Simulation summary

Within DFT-PBEsol, MnCo3Al2 in P-3m1 is found to have a volume per atom of 11.2 Å³/atom.
Within DFT (r2SCAN), Na3WO4 in I-42m is found to have a volume per atom of 14.9 Å³/atom.
Nb5VCoAu in Pmm2 was studied in DFT-PBEsol, where its volume per atom equals 16.0 Å³/atom.
Fe5Pb in P4/mmm (ferromagnetic (110) planes stacked antiferromagnetically) was studied in DFT (r2SCAN), where its volume per atom equals 14.5 Å³/atom.
KAgHgS2 in C2/m (+3% isotropic strain within the (010) plane) was studied in hybrid DFT (HSE06), where its volume per atom equals 29.4 Å³/atom.
Ta in Fm-3m was studied in PET-OMat-S (machine-learned potential), where its volume per atom equals 18.9 Å³/atom. In the lab, Ta (P-421m) shows a volume of 18.41 Å³/atom (diffraction).
NiWSe4 in P2/c was studied in r²SCAN+rVV10, where its volume per atom equals 18.9 Å³/atom.
Al8Sn in I4/mmm was studied in DFT-PBEsol, where its volume per atom equals 17.4 Å³/atom.